PBEsol gives NbAu2 (P6/mmm) (at 12 GPa) a lowest optical phonon frequency at Γ (imaginary shown as negative) of 59.03 cm^-1. vdW-DF-cx predicts that LuPd2Sn (Fm-3m) has an average DOS within approximately ±0.2 eV of the Fermi level of 0.442 states/eV per atom and an average band velocity magnitude at EF of 5.784 10⁵ m/s. LDA gives K3BiTe4 (I-43m) a formation energy from the elements of -0.60 eV atom⁻¹. HSE06 gives Na2MgHgF6 (R3) (+0.5% uniaxial strain along [1-100]) a calculated minimum direct energy gap of 5.082 eV. HISS predicts that ZrTiMo2Si4 (Pm) has a calculated Eg of 0.00 eV. rVV10 gives ZrWSeTe3 (P3m1) an elastic stiffness constant C33 of 45.07 GPa, an elastic stiffness constant C44 of 8.72 GPa and a VRH Poisson's ratio of 0.296. LDA gives KBaSF (P4/nmm) a lowest optical phonon frequency at Γ (imaginary shown as negative) of 56.67 cm^-1, a relative permittivity εr (electronic contribution, averaged over directions) of 3.845, a n∞ (orientational average) of 1.961 and a double refraction (ne − no) of -0.069. HISS gives AgTi4 (I4/mmm) a calculated Eg of 0.00 eV. DD-r2SCANH gives GeTe2 (germanium ditelluride) (Fdd2) (+3% biaxial strain in the (001) plane, other dimensions held) a calculated Eg of 1.56 eV. In experiments on GeTe2 (phase not stated), the optical gap is 0.7 eV (film, crystallised by annealing at 200 C, 100 nm thick, Tauc plot). PBEsol predicts that Na2HgSiS4 (I-42m) has a calculated minimum direct energy gap of 1.747 eV. r2SCAN gives K2CuIrH6 (P-3m1) (-0.5% biaxial strain in the (0001) plane) a cell volume per atom of 13.7 Å³/atom. PBEsol predicts that YAgTiS4 (Imma) (on the lattice of YAgHfS4) (remark: doubtful: the gap is so narrow that the bands may be crossed or inverted) has a calculated minimum direct energy gap of 0.064 eV. HSE06 predicts that TaWGe2 (Pm) (remark: without LO-TO splitting) has a highest optical phonon frequency at Γ of 276 cm^-1. revPBE0 gives ordered AlP0.5Sb0.5 (P3m1) (+1.5% uniaxial strain along [11-20]) a calculated Eg of 1.53 eV. r2SCAN+SOC predicts that AgGaSiSe4 (I-4) has a calculated minimum direct energy gap of 2.208 eV. HSE06 gives SrCaPtAl (R3m) (remark: doubtful: it includes the strain energy of another functional's geometry) a formation energy from the elements of -0.71 eV atom⁻¹. HSE06 predicts that CdZn3O4 (R3m) has a calculated Eg of 1.67 eV. In the lab, CdZn3O4 (alloy, P63mc) shows a band gap of 2.46 eV (film, near-band-edge luminescence). SCAN+rVV10 gives RbKMgH4 (I4mm) a cell volume per atom of 16.1 Å³/atom. r2SCAN gives In4GaAs3Sb2 (R3m) (+1.5% biaxial strain in the (11-20) plane) an energy relative to the unstrained structure of 3.900 meV/atom and a mean biaxial stress (tension positive) of 1.438 GPa. HSE06 gives Al7PAs5Sb (R3m) a calculated Eg of 1.03 eV. PET-MAD-S 1.6 (machine-learned potential) predicts that SrP4 (P2_1/c) has a modulus of rigidity (Hill average) of 22.43 GPa, a Young's modulus (Voigt–Reuss–Hill average) of 57.61 GPa, a VRH Poisson's ratio of 0.284, a speed of sound (longitudinal, polycrystalline) of 5.202 km s⁻¹, a S-wave velocity of the polycrystalline material of 2.856 km s⁻¹ and a Debye temperature ΘD from the average sound velocity of 321.8 K. rVV10 gives orthorhombic copper germanate (-1.5% uniaxial strain along [010], other dimensions held) (remark: not the ground state) a maximum local spin moment of 0.646 μ_B, an energy relative to the unstrained structure of 2.614 meV/atom and a tension-positive uniaxial stress of -4.561 GPa. BEEF-vdW gives La2Pd2GeAs (P-6m2) an average DOS within approximately ±0.2 eV of the Fermi level of 0.618 states/eV per atom. r2SCAN gives brownmillerite barium indate (-1.2% uniaxial strain along [100]) a unit-cell parameter a of 16.51 Å, a lattice parameter b of 6.169 Å, a lattice parameter c of 6.005 Å, a D_calc of 6.346 g/cc, an average nearest-neighbor distance of 2.215 Å and a minimum first-shell distance around In of 2.036 Å. In experiments on Ba2In2O5 (Ima2), a = 16.754, b = 6.105, c = 5.973 Å (diffraction, on the paper's own axes).